Simulation summary

CsCl-type caesium iodide by BLYP (remark: without LO-TO splitting) -> maximum zone-center phonon frequency (no LO-TO splitting) 36 cm⁻¹; vs measured: highest zone-centre phonon 63.71 cm⁻¹ (measured phonon dispersion)
ilmenite cobalt titanium trioxide by BLYP (remark: without LO-TO splitting) -> maximum zone-center phonon frequency (no LO-TO splitting) 628 cm⁻¹; vs measured: highest zone-centre phonon 693 cm⁻¹ (ilmenite, single crystal, 300 K, polarized Raman scattering)
cadmium dichloride (CdCl2) (space group R-3m, no. 166) by r2SCAN+D3 (remark: without LO-TO splitting) -> maximum zone-center phonon frequency (no LO-TO splitting) 232 cm⁻¹
Ta3N5 (space group Cmcm) by MS2 (remark: without LO-TO splitting) -> maximum zone-center phonon frequency (no LO-TO splitting) 898 cm⁻¹; vs measured: Ta3N5 (orthorhombic Ta3N5, Cmcm): highest zone-centre phonon 910 cm⁻¹ (film, 300 K, Raman spectroscopy)
periclase (magnesium monoxide) by RPBE (remark: without LO-TO splitting) -> maximum zone-center phonon frequency (no LO-TO splitting) 346 cm⁻¹; vs measured: highest zone-centre phonon 401 cm⁻¹ (rocksalt, powder, IR absorption)
AlB2-type magnesium diboride by rVV10 (remark: without LO-TO splitting) -> maximum zone-center phonon frequency (no LO-TO splitting) 684 cm⁻¹
1T-zirconium disulphide by GGA-PBEsol (remark: without LO-TO splitting) -> maximum zone-center phonon frequency (no LO-TO splitting) 323 cm⁻¹; vs measured: highest zone-centre phonon 332.7 cm⁻¹ (1T trigonal (phase I), powder, Raman scattering)
schafarzikite (FeSb2O4) by rVV10 (remark: without LO-TO splitting) -> maximum zone-center phonon frequency (no LO-TO splitting) 612 cm⁻¹; vs measured: highest zone-centre phonon 709 cm⁻¹ (polarised Raman)
zirconium trisulphide (ZrS3) (space group P21/m, no. 11) by BEEF-vdW (remark: without LO-TO splitting) -> maximum zone-center phonon frequency (no LO-TO splitting) 526 cm⁻¹; vs measured: highest zone-centre phonon 529 cm⁻¹ (298 K, Ag mode, Raman)
zircon-type scandium(III) phosphate (space group I41/amd, no. 141) by LAK (remark: without LO-TO splitting) -> maximum zone-center phonon frequency (no LO-TO splitting) 1076 cm⁻¹
WTe2 (space group Pmn21) by OFR2 (remark: without LO-TO splitting) -> maximum zone-center phonon frequency (no LO-TO splitting) 238 cm⁻¹
rutile ZnF2 (space group P42/mnm) by PBE+D3 (remark: without LO-TO splitting) -> maximum zone-center phonon frequency (no LO-TO splitting) 496 cm⁻¹; vs measured: highest zone-centre phonon 522 cm⁻¹ (polarized Raman scattering at room temperature)
NaCl-type sodium iodide by LAK (remark: without LO-TO splitting) -> maximum zone-center phonon frequency (no LO-TO splitting) 107 cm⁻¹; vs measured: NaI (Fm-3m): highest zone-centre phonon 115 cm⁻¹ (film, far-infrared transmission)
rock-salt ytterbium(II) telluride by MS2 (remark: without LO-TO splitting) -> maximum zone-center phonon frequency (no LO-TO splitting) 128 cm⁻¹; vs measured: zone-centre TO phonon 98 cm⁻¹ (IR)
brucite Mg(OH)2 (space group P-3m1) by r2SCAN+D4 (remark: without LO-TO splitting) -> maximum zone-center phonon frequency (no LO-TO splitting) 3837 cm⁻¹; vs measured: highest zone-centre phonon 3697 cm⁻¹ (brucite, powder, FTIR)
wittichenite (BiCu3S3) by revTPSS (remark: it relaxed far from the starting structure; without LO-TO splitting) -> maximum zone-center phonon frequency (no LO-TO splitting) 353 cm⁻¹; vs measured: BiCu3S3 (P212121): highest zone-centre phonon 331 cm⁻¹ (film, Raman)